{"formula": "monoclinic K2IrTe3O12", "sg": "No. 12", "xc": "HSE06", "sizes of the largest moments within atomic spheres (Ir) [μB]": 0.50}
{"formula": "rhombohedral K3NaVBr6", "sg": "No. 166", "xc": "HSE06", "sizes of the largest moments within atomic spheres (V) [μB]": 2.60}
{"formula": "triclinic FeV(PO4)2(OH)2", "sg": "No. 2", "xc": "HSE06", "sizes of the largest moments within atomic spheres (Fe) [μB]": 4.09}
{"formula": "RbCo(SeO4)2", "sg": "P-1", "xc": "HSE06", "sizes of the largest moments within atomic spheres (Co) [μB]": 3.15, "sizes of the largest moments within atomic spheres (O) [μB]": 0.10}
{"formula": "tetragonal Al2SbO6", "sg": "No. 136", "xc": "HSE06", "sizes of the largest moments within atomic spheres (O) [μB]": 0.20}
{"formula": "Be2MnF6", "sg": "C2/c", "xc": "HSE06", "sizes of the largest moments within atomic spheres (Mn) [μB]": 4.20}
{"formula": "orthorhombic Ba2CoO4", "sg": "No. 62", "xc": "HSE06", "sizes of the largest moments within atomic spheres (Co) [μB]": 3.03, "sizes of the largest moments within atomic spheres (O) [μB]": 0.40, "lab value": "Ba2CoO4 (monoclinic, P21/c): ordered moment 2.69 μB (single crystal, for Co, 5 K, single-crystal neutron diffraction)"}
{"formula": "monoclinic Rb2HgFeBr6", "sg": "No. 12", "xc": "HSE06", "sizes of the largest moments within atomic spheres (Fe) [μB]": 3.61}